F substituting for O (site 1 of 3) in Te2GeO6 (P21/c) (8.33% F) was studied in DFT (PBEsol), where its calculated largest gap near EF equals 1.771 eV and its calculated energy gap between occupied and unoccupied states equals 0.563 eV. Within DFT (PBE), a neutral O interstitial in Zr3CN (R3c, No. 161) (30-atom cell, from the pure elements) is found to have a formation enthalpy of -5.18 eV. As measured, ZnSe (phase not stated) has an ionisation energy of 6.82 eV (photothreshold). a 2H-ZnSe(11-20) slab (6.1 Å film) was studied in DFT (PBEsol), where its E_vac − E_VBM equals 6.07 eV. In experiments on HfO2 (P21/c), the formation enthalpy is -1145 kJ/mol (298 K, Barin thermochemical tables). HfO2 (P42/nmc, No. 137) was studied in SevenNet-0 (machine-learned potential), where its formation energy per atom equals -3.53 eV atom⁻¹. Within revPBE, a neutral H interstitial in epsilon-Ti2N (P42/mnm, No. 136) (24-atom cell) is found to have a N(E) within ~0.4 eV of EF of 0.493 states/eV per atom. Within DFT (PBEsol), a rock-salt ScN(110) slab (Fm-3m, No. 225) (11.1 Å film) is found to have a mean nearest-neighbour distance of 2.157 angstrom, a film thickness (nucleus to nucleus) of 9.292 angstrom and a separation of the closest pair of atoms of 2.103 angstrom. Within r2SCAN+SOC, a neutral Se vacancy (site 2 of 3) in Zn5SSe3Te (Imm2) (30-atom cell, from the pure elements) (remark: doubtful: it includes the strain energy of another functional's geometry) is found to have a formation enthalpy of 4.02 eV. Within DFT (PBEsol), CdIn2Se4 (I-42m, No. 121) is found to have a cell volume per atom of 27.9 Å^3/atom. Within MACE-MPA-0+D3(BJ) (machine-learned potential), Ba4SeS7 (P1) is found to have an incompressibility of 38 GPa. Ta substituting for Hf in HfTi3 (P4/mmm) (1 in 8) was studied in r2SCAN meta-GGA, where its N(E) within ~0.4 eV of EF equals 1.531 states/eV per atom. A neutral H interstitial in Si3C (P3m1, No. 156) (36-atom cell, Si-rich) was studied in r2SCAN meta-GGA (remark: doubtful: it includes the strain energy of another functional's geometry), where its formation enthalpy equals 0.48 eV. Within DFT (PBEsol), YCo2B2 (Fmmm, No. 69) is found to have a cell length a of 4.964 angstrom, a cell parameter along the b axis of 4.965 angstrom, a c of 9.264 angstrom, a density ρ of 6.643 g/cm3, a mean nearest-neighbour distance of 2.157 angstrom and a mean interatomic distance between cobalt and its 4 nearest neighbouring atoms of 1.986 angstrom. a MnFe2Co(010) slab (Imm2, No. 44) (6.0 Å film) was studied in r2SCAN meta-GGA, where its net magnetic moment μ equals 2.78 Bohr magnetons per atom. Sr3MgNb2O9 (P-3m1, No. 164) was studied in PW91 (remark: doubtful: it includes the strain energy of another functional's geometry), where its formation energy per atom equals -2.96 eV atom⁻¹. Within DFT (PBEsol), CuAu-ordered Ga2SbAs (P-4m2, No. 115) is found to have a density ρ of 5.463 g/cm3, a mean nearest-neighbour distance of 2.522 angstrom, a mean interatomic distance between arsenic and its 4 nearest neighbouring atoms of 2.493 angstrom and a mean interatomic distance between antimony and its 4 nearest neighbouring atoms of 2.611 angstrom. KNaTaNbO6 (R3m, No. 160) was studied in DFT (PBEsol) (remark: doubtful), where its directional harmonic mean hole mass ⟨1/mh*⟩⁻¹ equals 1.572 m_0.